Within MVS, a neutral Si-on-C antisite in Sn2Si5C in Pm (32-atom cell) is found to have an average DOS within approximately ±0.4 eV of the Fermi level of 0.154 states/eV per atom.
Mn on the Ni site (MnNi) in HfNbNiSi$_{2}$ in C2/m, #12 (1 of 6 replaced) was studied in HSE06 hybrid DFT, where its average DOS within approximately ±0.4 eV of the Fermi level equals 0.352 states/eV per atom.
Within r2SCAN meta-GGA, GdPd$_{2}$Si(001) surface in Pnma, #62 (8.3 Å slab) is found to have a surface energy σ of 1.50 J/m².
Within HSE03, a slab cut parallel to the (110) plane of Sc$_{4}$Ru$_{3}$Si (slab thickness of about 9 Å, indexed in the ordered cell, Ru atoms nearest the surface replaced with Ni) is found to have a theoretical band-gap energy of 0.00 eV.
Within r2SCAN meta-GGA, ordered Cd$_{0.6}$Zn$_{0.4}$Te in Cm, #8 is found to have a volume per atom of 32.4 Å3/atom.
A neutral P vacancy (VP) in CsCaP in P4/nmm, #129 (48-atom supercell) was studied in BEEF-vdW (remark: doubtful: the moment doesn't fit the electron count, so bands are partly filled on this k-mesh), where its total spin moment m$_{s}$ of the cell equals 0.748 μ_B and its maximum site-projected spin moment equals 0.028 μ_B.
Within r2SCAN meta-GGA, a neutral V vacancy in K2VBr6 in Fm-3m (36-atom cell) is found to have a maximum site-projected spin moment of 0.913 μ_B.
Within DFT (PBEsol), Sb on the Mn site (SbMn) in spinel manganese(IV) oxide (1 of 8 replaced) (remark: not the ground state) is found to have a theoretical maximum bandgap in the neighbourhood of the Fermi energy of 0.502 eV and a theoretical occupied-unoccupied gap of 0.000 eV. Experiment gives undoped MnO2 (P42/mnm) a band gap of 0.26 eV (powder).
Cs4Pb4I3Cl9 in Pm was studied in HSE06 hybrid DFT, where its theoretical band-gap energy equals 3.50 eV.
A neutral Ge-on-P antisite in Ge3P4 in P-43m (28-atom cell, Ge-rich) was studied in HSE06 hybrid DFT (remark: doubtful: it includes the strain energy of another functional's geometry), where its defect formation enthalpy ΔH$_{f}$ equals 1.05 eV.
NbW$_{5}$Mo$_{4}$(110) surface in P4/mmm, #123 (6.7 Å slab) was studied in HSE06 hybrid DFT, where its average DOS within approximately ±0.2 eV of the Fermi level equals 0.733 states/eV per atom.
Within r2SCAN meta-GGA, GaTaO4 in Pbcn is found to have a m$_{e}$* of 0.82 m_0.